Simulation summary

Task: estimate the PBE result for a (0 0 1)-oriented Cu₂NiSn surface (Cmcm) (8.7 Å thick film) (remark: doubtful).
Answer: DOS within ~0.2 eV of EF 0.459 states/eV per atom

Q: What does AM05 give for Cd4Hg2S5Se (Cm)?
A: The theoretical largest gap near EF is 0.398 eV and the theoretical energy of the lowest unoccupied state relative to the highest occupied state is 0.398 eV.

Task: estimate the PBE result for HfZrCu (I4mm) (remark: doubtful: it includes the strain energy of another functional's geometry).
Answer: E_f -0.14 eV per atom

Q: What does r2SCAN+rVV10 give for a (0 0 1)-oriented CaBi₂ surface (Cmcm) (4.5 Å thick film) (remark: doubtful: it includes the strain energy of another functional's geometry)?
A: The E_surf is 0.60 J/m2.

Q: What does WC give for a (1 1 0)-oriented VTaC₂ surface (P4/mmm) (8.6 Å thick film)?
A: The theoretical electronic band gap is 0.00 eV.

Task: estimate the PBEsol result for a (0 1 0)-oriented Ca₂AgZn surface (Amm2) (8.1 Å thick film).
Answer: DOS within ~0.2 eV of EF 0.769 states/eV per atom

Q: What does r2SCAN give for a (0 1 0)-oriented ferroelectric NaNO₂ surface (10.8 Å thick film)?
A: The theoretical electronic band gap is 2.32 eV.
As measured, bulk NaNO2 (Imm2) has an optical gap of 3.14 eV (single crystal, 298 K, approximate, optical absorption edge).

Q: What does PBE+SOC give for a (110)-oriented film of HfRu (~9 Å thick)?
A: The DOS within ~0.2 eV of EF is 0.594 states/eV per atom.

Q: What does SevenNet-l3i5+D3(BJ) (machine-learned potential) give for Hg substituting for Ga in Ga2S2Te (I41md) (1 in 12)?
A: The substitution energy is 1.38 eV.

Q: What does PBEsol give for a sheet of In3Se2S?
A: The CBM depth below vacuum is 4.36 eV.

Task: estimate the r2SCAN result for the (100) surface of PbSbS2Br (C2/m) (20.5 Å film).
Answer: E_surf 0.18 J/m2

Task: estimate the PBE result for a (1 1 0)-oriented LiAg₂Cd surface (Fm-3m) (7.0 Å thick film).
Answer: mean nearest-neighbour (NN) spacing 2.777 Å, z_max − z_min of the slab's atomic positions 4.850 Å and minimum interatomic distance 2.710 Å

Q: What does PBEsol give for galena (PbS) (Fm-3m)?
A: The atomic volume is 25.7 Å^3/atom.
Experiment gives it a volume of 26.15 Å³/atom (diffraction).

Q: What does PBEsol give for Ta₂NbWC₄ (P3m1)?
A: The length of lattice vector a is 3.108 Å and the lattice parameter c is 10.52 Å.

Q: What does vdW-DF-cx give for a free-standing 2D crystal of ordered WS₁.₅Se₀.₅ (Cm) (2 ML) (remark: doubtful)?
A: The CBM depth below vacuum is 4.45 eV.

Q: What does PBEsol give for a free-standing 2D crystal of GaSe?
A: The length of lattice vector a is 3.758 Å, the b-axis length is 9.852 Å and the out-of-plane distance between the outermost atoms is 3.227 Å.

Q: What does r2SCAN+D3(BJ) give for Ag₆InSn (P4/mmm) (remark: doubtful)?
A: The DOS within ~0.4 eV of EF is 0.298 states/eV per atom.

Q: What does WC give for a (001)-oriented film of IrCoSi₂ (about 9 Å thick, with platinum in place of the outermost iridium)?
A: The work function φ is 4.91 eV.

Task: estimate the PBE result for a (1 1 0)-oriented LiNiCdIn surface (F-43m) (4.5 Å thick film).
Answer: mean nearest-neighbour (NN) spacing 2.651 Å, z_max − z_min of the slab's atomic positions 2.752 Å and minimum interatomic distance 2.579 Å

Task: estimate the PBE result for ordered Sn₀.₅Si₀.₅ (Pmma).
Answer: length of lattice vector a 4.285 Å, b-axis length 4.208 Å, lattice parameter c 12.22 Å, crystal density 4.425 g/cc, mean nearest-neighbour (NN) spacing 2.576 Å and closest contact distance among atoms other than hydrogen 2.453 Å

Q: What does r2SCANh give for ordered ScIn₀.₅Ga₀.₅Al₂O₆ (P1)?
A: The theoretical electronic band gap is 5.24 eV.

Q: What does LDA give for a neutral missing phosphorus atom (site 5 of 6) in ordered In₀.₅Ga₁.₅BP₃ (P3m1) (36 atoms per supercell, pure elements as reference) (remark: doubtful: it includes the strain energy of another functional's geometry)?
A: The E_form is 3.07 eV.

Task: estimate the PET-OMat-S (machine-learned potential) result for a neutral N vacancy (site 5 of 8) in Ge3Si3N8 (Pm) (28-atom cell, from the pure elements).
Answer: E_form 2.81 eV

Q: What does PET-MAD-S 1.6 (machine-learned potential) give for Mg₃SSeTe (Imm2)?
A: The atomic volume is 27.3 Å^3/atom.

Task: estimate the MACE-MPA-0 (machine-learned potential) result for Cs₂AgInBr₂Cl₄ (I4/mmm).
Answer: Debye temperature from elastic wave velocities 150.3 K

Q: What does PBEsol give for N substituting for O (site 3 of 6) in TaNbO5 (Pmm2) (2.5% N)?
A: The length of lattice vector a is 3.829 Å, the b-axis length is 12.98 Å, the lattice parameter c is 3.909 Å, the average distance from the impurity site to the 2 nearest atoms is 1.991 Å and the change in average atomic volume is 0.260 %.

Q: What does PBE give for the (10-10) surface of InGaS3 (R32) (3.7 Å film)?
A: The valence band maximum below the vacuum level is 6.29 eV.

Q: What does PBE give for the (010) surface of ScNbGa2Sb2 (Amm2) (5.9 Å film) (remark: doubtful)?
A: The DOS within ~0.2 eV of EF is 0.622 states/eV per atom.

Q: What does PBE give for a (10-10)-oriented hcp Ag surface (P6₃/mmc) (4.9 Å thick film) (remark: doubtful: it includes the strain energy of another functional's geometry)?
A: The E_surf is 0.72 J/m2.
When Ag (Fm-3m) is measured, the mean surface energy is 1.14 J/m² (crystal-vapor).

Q: What does revPBE+D3(BJ) give for a sheet of BiSbSe2Te (remark: doubtful)?
A: The CBM depth below vacuum is 4.30 eV.

Task: estimate the r2SCAN result for L12 HfAl₃ (Pm-3m).
Answer: DOS within ~0.2 eV of EF 0.422 states/eV per atom

Task: estimate the PBEsol result for V substituting for Si (site 1 of 2) in MgZnSi2O6 (R3) (25% V).
Answer: length of lattice vector a 4.824 Å, lattice parameter c 13.68 Å, average distance from the impurity site to the 6 nearest atoms 1.907 Å and change in average atomic volume 3.021 %